compound & space group & method & remark & result & observed \\
\hline
Cl5HRb2V2 & No. 38 & r²SCAN+U+rVV10 & - & largest atomic moment 1.94 μB; magnetisation 0.00 T & - \\
Rb2Mn6Se7 & C2/m & PBE & - & largest atomic moment 3.72 μB; magnetisation 0.00 T; lead of parallel spins over the best other order -514 meV per magnetic atom & - \\
Cs2HgFeF6 & Fm-3m & r²SCAN+U & - & largest atomic moment 4.02 μB; magnetisation 0.25 T; lead of parallel spins over the best other order 68 meV per magnetic atom & - \\
GdNb5Os4 & No. 83 & r2SCAN & - & largest atomic moment 7.03 μB; magnetisation 0.48 T; size of the spin polarisation at Fermi level 2 %; lead of parallel spins over the best other order 0.0 meV per magnetic atom & - \\
MnFeIr2 & I4/mmm & r2SCAN & - & largest atomic moment 3.49 μB; magnetisation 0.00 T; size of the spin polarisation at Fermi level 0.0 %; lead of parallel spins over the best other order -69.9 meV per magnetic atom & - \\
B2 FeV & - & r2SCAN & - & largest atomic moment 2.47 μB; magnetisation 0.37 T; size of the spin polarisation at Fermi level 28 % & ordered moment = 0.91 μB (for Fe, ordered alloy, average Fe moment), saturation moment per atom = 0.49 μB (CuZn type, 0 K, ordered state) \\
AlFeMnSn & No. 119 & r2SCAN & - & largest atomic moment 3.36 μB; magnetisation 0.00 T; size of the spin polarisation at Fermi level 0.0 %; lead of parallel spins over the best other order -87.5 meV per magnetic atom & - \\
Mn5Be2P & I4/mcm & r2SCAN & - & largest atomic moment 3.27 μB; magnetisation 1.11 T; size of the spin polarisation at Fermi level 19 % & - \\
CaVSiO5 & C2/c & r²SCAN+U & the magnetic order is undecided & largest atomic moment 0.79 μB; magnetisation 0.00 T; lead of parallel spins over the best other order -1 meV per magnetic atom & - \\
B2MnMo4Si & No. 140 & r2SCAN & - & largest atomic moment 2.62 μB; magnetisation 0.00 T; size of the spin polarisation at Fermi level 0.0 %; lead of parallel spins over the best other order -27 meV per magnetic atom & - \\
BaFe2S3 & No. 63 & r²SCAN+rVV10 & - & largest atomic moment 3.08 μB; magnetisation 0.00 T; lead of parallel spins over the best other order -210 meV per magnetic atom & ordered moment = 1.2 μB (orthorhombic ladder structure, for Fe, 4 K, neutron powder diffraction) \\
Ba3Ni2O9Ta & No. 8 & r²SCAN+U & the magnetic order is undecided & largest atomic moment 1.00 μB; magnetisation 0.06 T; lead of parallel spins over the best other order 0.0 meV per magnetic atom & - \\
Cr3S4-type Co3Se4 & - & r2SCAN & - & largest atomic moment 2.09 μB; magnetisation 0.00 T; size of the spin polarisation at Fermi level 0.0 %; lead of parallel spins over the best other order -74 meV per magnetic atom & - \\
YMoI4Br2 & C2 & r²SCAN+rVV10 & the magnetic order is undecided & largest atomic moment 2.22 μB; magnetisation 0.09 T; lead of parallel spins over the best other order -7.9 meV per magnetic atom & - \\
NbO8Zr3 & No. 121 & r2SCAN & - & largest atomic moment 0.45 μB; magnetisation 0.00 T; lead of parallel spins over the best other order -4 meV per magnetic atom & - \\
CMn3Nb3 & No. 109 & r2SCAN & - & largest atomic moment 3.36 μB; magnetisation 0.26 T; size of the spin polarisation at Fermi level 11 %; lead of parallel spins over the best other order -135 meV per magnetic atom & - \\
CrF6In2Na & No. 225 & PBE & - & largest atomic moment 2.38 μB; magnetisation 0.22 T; lead of parallel spins over the best other order 0.0 meV per magnetic atom & - \\
B4Si2U3 & No. 65 & r2SCAN & - & largest atomic moment 1.35 μB; magnetisation 0.00 T; size of the spin polarisation at Fermi level 0.0 %; lead of parallel spins over the best other order -9.3 meV per magnetic atom & - \\
cubic pyrochlore Ca2O7Os2 & - & r2SCAN & - & largest atomic moment 1.41 μB; magnetisation 0.52 T & - \\
NbO6Rb2Ru & No. 148 & r2SCAN & - & largest atomic moment 1.36 μB; magnetisation 0.00 T; lead of parallel spins over the best other order -208 meV per magnetic atom & - \\
Ba2NiO6Rh & No. 166 & r²SCAN+U & - & largest atomic moment 1.73 μB; size of the spin polarisation at Fermi level 100 %; lead of parallel spins over the best other order 16 meV per magnetic atom & - \\
CrF3In & No. 123 & r²SCAN+U & - & largest atomic moment 3.12 μB; magnetisation 0.00 T; lead of parallel spins over the best other order -24 meV per magnetic atom & - \\
Na2CrReO6 & P21/c & r²SCAN+U & - & largest atomic moment 2.25 μB; magnetisation 0.00 T; lead of parallel spins over the best other order -68.7 meV per magnetic atom & - \\
Fe4O11P2 & No. 5 & PBE & - & largest atomic moment 3.48 μB; magnetisation 0.00 T; lead of parallel spins over the best other order -435 meV per magnetic atom & - \\